orthorhombic Ni2TaCo6Al3 [Pmm2, #25] | EAM (force field) | shear modulus (Hill average): 45.47 GPa | Young's modulus (Hill average): 122.5 GPa | highest zone-centre vibration of the computed cell: 325.5 cm⁻¹
triclinic Al5Sb3PAs [P1, #1] | MACE-MPA-0 (machine-learned potential) | shear modulus (Hill average): 29.88 GPa | Young's modulus (Hill average): 77.12 GPa | highest zone-centre vibration of the computed cell: 366.6 cm⁻¹ | energy of mixing from Al5P4As and Al5Sb4As in the I-4 structure: 21.10 meV/atom
tetragonal Mg2SnPBr3 [P4/mmm, #123] | MACE-MPA-0 (machine-learned potential) | shear modulus (Hill average): 19.17 GPa | Young's modulus (Hill average): 48.66 GPa | elastic constant C11: 82.47 GPa | elastic constant C12: 19.63 GPa | elastic constant C13: 16.09 GPa | elastic constant C33: 54.82 GPa
orthorhombic HfTiNbN3 [Imm2, #44] | MACE-MPA-0 (machine-learned potential) | shear modulus (Hill average): 90.50 GPa | Young's modulus (Hill average): 243.6 GPa | Poisson's ratio (Hill average): 0.346 | longitudinal speed of sound in a polycrystal: 6.447 km/s | transverse speed of sound in a polycrystal: 3.129 km/s | elastic Debye temperature: 473.3 K
zinc-blende ZnS | PET-OMAD-S+D3(BJ) (machine-learned potential) | shear modulus (Hill average): 33.04 GPa | Young's modulus (Hill average): 87.31 GPa | elastic constant C11: 107.3 GPa | elastic constant C12: 68.50 GPa | elastic constant C44: 47.21 GPa | Poisson's ratio (Hill average): 0.321; vs measured: shear modulus 30.9 GPa (isotropic average of measured elastic constants), Young's modulus 74 GPa (polycrystal, CVD, treated at high temperature and pressure), C11 104 GPa (cubic, single crystal), C12 64.6 GPa (cubic), C44 45.1 GPa (cubic, single crystal, 302 K), Poisson's ratio 0.29 (sphalerite, CVD material)
tetragonal YScN2 [P4/mmm, #123] | PBE | shear modulus (Hill average): 133.3 GPa | Young's modulus (Hill average): 318.9 GPa | elastic constant C11: 353.4 GPa | elastic constant C12: 78.41 GPa | elastic constant C13: 91.02 GPa | elastic constant C33: 349.2 GPa
monoclinic Cd4Zn2TeS5 [C2, #5] | PBEsol | shear modulus (Hill average): 20.87 GPa | Young's modulus (Hill average): 56.23 GPa | highest zone-centre vibration of the computed cell: 301.7 cm⁻¹ | energy of mixing from Cd2ZnTe3 and Cd2ZnS3 in the C2 structure: 20.21 meV/atom | Poisson's ratio (Hill average): 0.347 | longitudinal speed of sound in a polycrystal: 4.227 km/s
monoclinic In2S2Se [C2, #5] | PBE | shear modulus (Hill average): 19.65 GPa | Young's modulus (Hill average): 53.68 GPa | Poisson's ratio (Hill average): 0.366 | longitudinal speed of sound in a polycrystal: 4.249 km/s | transverse speed of sound in a polycrystal: 1.954 km/s | elastic Debye temperature: 227.1 K
tetragonal Zn2BVAs4 [I-4, #82] | PET-OMAD-S (machine-learned potential) (remark: doubtful: the cell is unstable against strain in DFT) | shear modulus (Hill average): 16.71 GPa | Young's modulus (Hill average): 46.88 GPa | elastic constant C11: 90.09 GPa | elastic constant C12: 71.31 GPa | elastic constant C13: 73.37 GPa | elastic constant C33: 115.4 GPa
monoclinic Ta3Nb3C2N4 [Cm, #8] | MACE-MPA-0 (machine-learned potential) | shear modulus (Hill average): 153.4 GPa | Young's modulus (Hill average): 397.2 GPa | Poisson's ratio (Hill average): 0.294
cubic Cd3HgTe4 [P-43m, #215] | PBEsol | shear modulus (Hill average): 13.86 GPa | Young's modulus (Hill average): 37.42 GPa | energy of mixing from CdTe and HgTe in the F-43m structure: 3.370 meV/atom | Poisson's ratio (Hill average): 0.350 | longitudinal speed of sound in a polycrystal: 3.076 km/s | transverse speed of sound in a polycrystal: 1.478 km/s
rhombohedral Hf2TaNbV8 [R3m, #160] | PET-MAD-S 1.6 (machine-learned potential) | shear modulus (Hill average): 49.01 GPa | Young's modulus (Hill average): 130.7 GPa | highest zone-centre vibration of the computed cell: 246.9 cm⁻¹ | energy of mixing from HfTaV4 and HfNbV4 in the R-3m structure: 0.532 meV/atom
Hf4TeSe6S [P3m1] | r2SCAN+rVV10 | shear modulus (Hill average): 23.01 GPa | Young's modulus (Hill average): 55.84 GPa | Poisson's ratio (Hill average): 0.213
monoclinic Ti2SiGe [C2/m, #12] | PET-OMat-S (machine-learned potential) | shear modulus (Hill average): 43.73 GPa | Young's modulus (Hill average): 117.1 GPa
rhombohedral NaSbSSe [R3m, #160] | PET-OMat-S (machine-learned potential) | shear modulus (Hill average): 20.96 GPa | Young's modulus (Hill average): 53.11 GPa | elastic constant C11: 77.03 GPa | elastic constant C12: 25.13 GPa | elastic constant C13: 22.98 GPa | elastic constant C33: 51.79 GPa
In3SbP2 [I-4m2] | r2SCAN | shear modulus (Hill average): 28.80 GPa | Young's modulus (Hill average): 74.17 GPa | elastic constant C11: 105.0 GPa | elastic constant C12: 25.97 GPa | elastic constant C13: 45.46 GPa | elastic constant C33: 80.99 GPa
orthorhombic TiCu [Amm2, #38] | SevenNet-0 (machine-learned potential) | shear modulus (Hill average): 23.34 GPa | Young's modulus (Hill average): 65.27 GPa | Poisson's ratio (Hill average): 0.398; vs measured: TiCu (amorphous): Young's modulus 96.7 GPa (293 K), Poisson's ratio 0.36 (293 K)
orthorhombic Cd2Zn2SeTe3 [Pmm2, #25] | PET-OMAD-S+D3(BJ) (machine-learned potential) | shear modulus (Hill average): 17.67 GPa | Young's modulus (Hill average): 47.62 GPa
2H-aluminum phosphide | revPBE | shear modulus (Hill average): 45.39 GPa | Young's modulus (Hill average): 114.5 GPa | elastic constant C11: 146.4 GPa | elastic constant C12: 53.37 GPa | elastic constant C13: 38.77 GPa | elastic constant C33: 164.1 GPa
orthorhombic Ga2Al2PAs3 [Amm2, #38] | MACE-MPA-0 (machine-learned potential) | shear modulus (Hill average): 37.01 GPa | Young's modulus (Hill average): 95.79 GPa
tetragonal MoWP2O10 [P4mm, #99] | PET-OMat-S (machine-learned potential) | shear modulus (Hill average): 69.36 GPa | Young's modulus (Hill average): 175.4 GPa | highest zone-centre vibration of the computed cell: 1018 cm⁻¹ | energy of mixing from MoPO5 and WPO5 in the P4/n structure: 18.21 meV/atom | Poisson's ratio (Hill average): 0.265 | longitudinal speed of sound in a polycrystal: 6.633 km/s
cubic GeAs3 [Im-3m, #229] | PBE | shear modulus (Hill average): 52.55 GPa | Young's modulus (Hill average): 127.8 GPa
cubic PdAu7 [Fm-3m, #225] | EAM (force field) | shear modulus (Hill average): 30.49 GPa | Young's modulus (Hill average): 86.32 GPa | elastic constant C11: 192.4 GPa | elastic constant C12: 159.9 GPa | elastic constant C44: 46.42 GPa | highest zone-centre vibration of the computed cell: 140.5 cm⁻¹
cubic Sn3SiGe4 [P-43m, #215] | GFN1-xTB (tight binding) | shear modulus (Hill average): 24.20 GPa | Young's modulus (Hill average): 64.96 GPa | energy of mixing from SnGe and SiGe in the F-43m structure: -22.81 meV/atom
tetragonal FeNi2 [I4/mmm, #139] | EAM (force field) | shear modulus (Hill average): 64.89 GPa | Young's modulus (Hill average): 170.6 GPa | elastic constant C11: 273.9 GPa | elastic constant C12: 51.75 GPa | elastic constant C13: 136.8 GPa | elastic constant C33: 181.3 GPa
monoclinic Te5Se [P2, #3] | PBE | shear modulus (Hill average): 12.74 GPa | Young's modulus (Hill average): 31.30 GPa | Poisson's ratio (Hill average): 0.229 | longitudinal speed of sound in a polycrystal: 2.490 km/s | transverse speed of sound in a polycrystal: 1.476 km/s
GaVC2 [P63mc] | PBEsol | shear modulus (Hill average): 56.69 GPa | Young's modulus (Hill average): 153.2 GPa | elastic constant C11: 291.0 GPa | elastic constant C12: 165.2 GPa | elastic constant C13: 116.3 GPa
trigonal InGa3Se2S2 [P3m1, #156] | PET-OMat-S+D3(BJ) (machine-learned potential) | shear modulus (Hill average): 16.99 GPa | Young's modulus (Hill average): 42.73 GPa | highest zone-centre vibration of the computed cell: 326.6 cm⁻¹ | energy of mixing from In2SeS and Ga2SeS in the P-6m2 structure: 26.22 meV/atom | Poisson's ratio (Hill average): 0.257
Cs2BrCl [Fm-3m] | PBE | shear modulus (Hill average): 6.67 GPa | Young's modulus (Hill average): 17.12 GPa | highest zone-centre vibration of the computed cell: 84.92 cm⁻¹ | energy of mixing from CsBr and CsCl in the Pm-3m structure: 6.488 meV/atom | Poisson's ratio (Hill average): 0.283 | longitudinal speed of sound in a polycrystal: 2.377 km/s
tetragonal Al4Sb2AsP [P-42m, #111] | PET-OMat-S (machine-learned potential) | shear modulus (Hill average): 34.37 GPa | Young's modulus (Hill average): 86.40 GPa | highest zone-centre vibration of the computed cell: 364.0 cm⁻¹ | energy of mixing from Al4Sb3P and Al4As3P in the P-43m structure: 18.36 meV/atom
hexagonal Mg7Zn [P-6m2, #187] | r2SCAN | shear modulus (Hill average): 23.37 GPa | Young's modulus (Hill average): 59.23 GPa | energy of mixing from Mg and Zn in the P63/mmc structure: 3.544 meV/atom | Poisson's ratio (Hill average): 0.267 | longitudinal speed of sound in a polycrystal: 5.647 km/s | transverse speed of sound in a polycrystal: 3.183 km/s
monoclinic Si5C2Ge3 [Cm, #8] | MACE-MPA-0 (machine-learned potential) | shear modulus (Hill average): 35.80 GPa | Young's modulus (Hill average): 94.99 GPa | Poisson's ratio (Hill average): 0.327 | Vickers hardness (empirical estimate): 5.406 GPa | longitudinal speed of sound in a polycrystal: 5.964 km/s | transverse speed of sound in a polycrystal: 3.027 km/s